Computed values

PBEsol predicts that ZnTlGaO4 (space group R3m) (at 4.5 GPa) has an a-axis length of 3.353 Å, a c-axis length of 25.77 Å, a calculated density of 8.012 g/cm3, a mean nearest-neighbour (NN) spacing of 1.982 Å, a shortest Tl–neighbor distance in the first coordination shell of 2.240 Å and a longest center-to-vertex distance in the Tl coordination polyhedron of 2.257 Å.
PBEsol+D3 predicts that ordered CdS<sub>0.75</sub>Te<sub>0.25</sub> (space group P3m1) (remark: without LO-TO splitting) has a maximum zone-center phonon frequency (no LO-TO splitting) of 314 cm^-1.
PBEsol gives ordered Cd<sub>0.5</sub>Hg<sub>0.5</sub>S (space group P3m1) a volume of 25.1 Å³ per atom.
revTPSS predicts that TaMn<sub>2</sub> Laves phase (under biaxial strain of -3% in the (10-10) plane) has a computed VBM–CBM gap of 0.00 eV.
PBE predicts that LaVO<sub>3</sub> (lanthanum vanadite) (space group Pnma) (under biaxial strain of +0.5% in the (001) plane) has a net magnetization of 0.40 Bohr magnetons per atom.
Experiment gives InAs (F-43m) a volume of 27.79 Å³/atom (diffraction). r²SCAN gives rock-salt InAs (space group Fm-3m) a volume of 23.0 Å³ per atom.
MACE-MPA-0 (machine-learned potential) gives LaYNb2O8 (space group C2) (-1.5% uniaxial strain along [010]) an energy relative to the unstrained structure of 1.320 meV/atom and a uniaxial stress (+ tensile, − compressive) of -2.100 GPa.
PBE gives an ultrathin sheet of CuF<sub>2</sub> (copper(II) fluoride) a CBM depth below vacuum of 6.85 eV.
WC predicts that TaWCrC (space group P-3m1) (P-3m1 chemical order, 17% hetero-pairs) has an average DOS within approximately ±0.4 eV of the Fermi level of 0.780 states/eV per atom.
PBEsol gives ordered Sn<sub>0.5</sub>Ge<sub>0.5</sub>O<sub>2</sub> (space group Cmmm) (under biaxial strain of -2% in the (001) plane) (remark: without LO-TO splitting) a maximum zone-center phonon frequency (no LO-TO splitting) of 811 cm^-1.
SevenNet-l3i5 (machine-learned potential) gives an ultrathin sheet of Cu<sub>2</sub>WS<sub>2</sub>Se<sub>2</sub> (+0.8% equibiaxial in-plane strain) an energy relative to the unstrained structure of 0.719 meV/atom and a mean in-plane 2D stress (positive = tensile) of 0.320 N/m.
PBEsol predicts that ordered Cd<sub>0.5</sub>Zn<sub>0.5</sub>S<sub>0.75</sub>Se<sub>0.25</sub> (space group P3m1) has a ΔE<sub>f</sub> of -0.66 eV per atom.
HSE06@PBE gives ordered Ba<sub>0.5</sub>Ca<sub>0.5</sub>WO<sub>4</sub> (space group I-4) ((001) plane strained biaxially by -1.5%, remaining dimensions unchanged) a computed smallest direct gap of 6.141 eV.
PBE gives LiCu (space group R-3m) a calculated density of 4.497 g/cm3, a mean nearest-neighbour (NN) spacing of 2.627 Å, an a-axis length of 2.627 Å, a c-axis length of 13.07 Å and an average Cu-site bond length (12 nearest neighbors) of 2.640 Å.
PBEsol predicts that Fe<sub>2</sub>Pt<sub>3</sub>Ni<sub>3</sub> (space group P4mm) has a ΔE<sub>f</sub> of -0.12 eV per atom.
PET-OMat-S (machine-learned potential) gives MnCoNi6 (space group P4/mmm) a bulk elastic modulus of 184 GPa.
r²SCAN predicts that K2TaVO6 (space group P4/mmm) (remark: without LO-TO splitting) has a maximum zone-center phonon frequency (no LO-TO splitting) of 792 cm^-1.
PBEsol predicts that ordered Ta<sub>0.5</sub>Nb<sub>0.5</sub>W (space group C2/m) (C2/m chemical order, 44% hetero-pairs) has an average DOS within approximately ±0.4 eV of the Fermi level of 0.683 states/eV per atom and an energy relative to the P2/m ordering of -2.124 meV/atom.
optB88-vdW predicts that Ca<sub>2</sub>RuNbO<sub>6</sub> (space group P4/mmm) (pressurized to 1.5 GPa) has an average DOS within approximately ±0.2 eV of the Fermi level of 0.309 states/eV per atom, a spin polarisation near the Fermi level of 4.60 % and a largest local spin magnetic moment μ<sub>spin</sub> of 0.217 μ_B.
PBEsol gives BaCuZrO<sub>4</sub> (space group I4mm) (pressurized to 2 GPa) a volume of 13.1 Å³ per atom.
PET-OMat-S (machine-learned potential) gives TiVSi<sub>2</sub> (space group Cmmm) a volume of 13.8 Å³ per atom.
HSE06@PBE gives ordered GaTe<sub>0.75</sub>Se<sub>0.25</sub> (space group P3m1) (under biaxial strain of +1.5% in the (0001) plane) a computed VBM–CBM gap of 0.22 eV.
PBEsol predicts that In<sub>3</sub>Al<sub>4</sub>P<sub>3</sub>As<sub>4</sub> (space group R3m) ((0001) plane strained biaxially by +1.6%, remaining dimensions unchanged) has a m<sub>h</sub>* (harmonic average over directions) of 0.208 mₑ, an energy relative to the unstrained structure of 6.171 meV/atom and a mean biaxial stress (tension positive) of 2.518 GPa.
PET-MAD-S 1.6 (machine-learned potential) gives ordered W<sub>0.5</sub>Mo<sub>0.5</sub>PAs (space group Cm) (-1% axial strain in the [001] direction) a volume of 16.0 Å³ per atom.
MACE-MPA-0+D3(BJ) (machine-learned potential) predicts that ordered GaTe<sub>0.5</sub>Se<sub>0.25</sub>S<sub>0.25</sub> (space group P3m1) has a ΔE<sub>f</sub> of -0.45 eV per atom.
WC gives PbAl2TiO6 (space group P-3m1) a net magnetization of 0.00 Bohr magnetons per atom.
PBE predicts that ordered Hf<sub>0.25</sub>Zr<sub>0.25</sub>Ti<sub>0.5</sub>W<sub>2</sub> (space group P3m1) has an a-axis length of 5.383 Å, a c-axis length of 8.613 Å, a calculated density of 14.11 g/cm3 and a mean nearest-neighbour (NN) spacing of 2.789 Å.
PET-OMAD-S (machine-learned potential) predicts that YGa<sub>5</sub>N<sub>6</sub> (space group P-3m1) (remark: without LO-TO splitting) has a maximum zone-center phonon frequency (no LO-TO splitting) of 645 cm^-1.
LDA predicts that Pb2ScTaO6 (space group P4/mmm) (on the lattice of Ba2ScTaO6) has a mean nearest-neighbour (NN) spacing of 2.149 Å and an average Pb-site bond length (12 nearest neighbors) of 2.896 Å.
HSE06 predicts that GeSi5 (space group P-3m1) has a computed smallest direct gap of 1.482 eV.
r²SCAN gives BaCa (space group Pm-3m) a volume of 54.6 Å³ per atom.
Experiment gives PtFe3 (ordered fcc, Pm-3m) an ordered moment of 2.7 μB (for Fe). revPBE predicts that PtFe<sub>3</sub> (space group P4/mmm) has an average DOS within approximately ±0.2 eV of the Fermi level of 0.815 states/eV per atom, a spin polarisation near the Fermi level of -67.40 % and a largest local spin magnetic moment μ<sub>spin</sub> of 2.862 μ_B.